| compound | symmetry | theory | calculated band gap [eV] | expt. |
|---|---|---|---|---|
| RbCoZnH6 | P312 | HSE06 | 3.3 | - |
| BaCeCu2Cl8 | P-3 | HSE06 | 1.5 | - |
| orthorhombic ordered AgSn$_{0.5}$Ge$_{0.5}$S$_{2}$ | Ama2 | HSE06 | 2.4 | - |
| trigonal K$_{3}$Hg$_{2}$CdF$_{9}$ | P$\bar{3}$m1 | HSE06 | 3.1 | - |
| hexagonal bismuth selenobromide | P6$_{3}$mc | HSE06 | 1.9 | BiSeBr (Pnma): band gap = 1.5 eV (experimental value quoted from Springer Materials) |
| monoclinic PuTiO$_{3}$Cl | C2/m | HSE06 | 2.5 | - |
| tetragonal Ni$_{2}$IrZn$_{4}$ | I4/mmm | r2SCAN | 0.0 | - |
| Tl3ScPa2Te6 | C2/m | HSE06 | 0.0 | - |
| vacancy-ordered double perovskite cesium hexaiodostannate | - | GW (G0W0 from HSE06) | 1.8 | - |
| Li3CeAs2 | P-3m1 | r2SCAN | 0.4 | - |
| cubic Li3Bi | Fm-3m | GW (G0W0 from r2SCAN) | 1.2 | band gap = 0.7 eV (thermal gap) |
| KRhH2F8 | P-1 | HSE06 | 2.1 | - |
| BaSrYSbO6 | P222 | r2SCAN | 4.7 | - |
| monoclinic SrI$_{2}$·2H$_{2}$O | C2/c | HSE06 | 4.4 | - |
| orthorhombic LiTl$_{2}$NbS$_{4}$ | Fddd | r2SCAN+rVV10 | 2.4 | - |
| tetragonal La$_{2}$Ir$_{4}$Ge$_{3}$Sb | P$\bar{4}$m2 | r2SCAN | 0.0 | - |
| Pd5Pt | Cmmm | r2SCAN | 0.0 | - |
| trigonal Sr$_{3}$Ti$_{2}$TaO$_{9}$ | P$\bar{3}$m1 | HSE06 | 0.0 | - |
| monoclinic TlPaSiO$_{5}$ | C2/c | r2SCAN | 2.8 | - |
| monoclinic SrSnV$_{2}$O$_{8}$ | C2/c | HSE06 | 4.9 | - |
| monoclinic FeV$_{2}$Te$_{4}$ | C2/m | HSE06 | 0.0 | - |
| tetragonal BaAuIn$_{2}$Ge | I4mm | r2SCAN | 0.0 | - |
| orthorhombic RbYMnTe$_{3}$ | Cmcm | HSE06 | 2.2 | - |
| monoclinic KSnCl$_{2}$F | P2$_{1}$/m | HSE06 | 4.0 | - |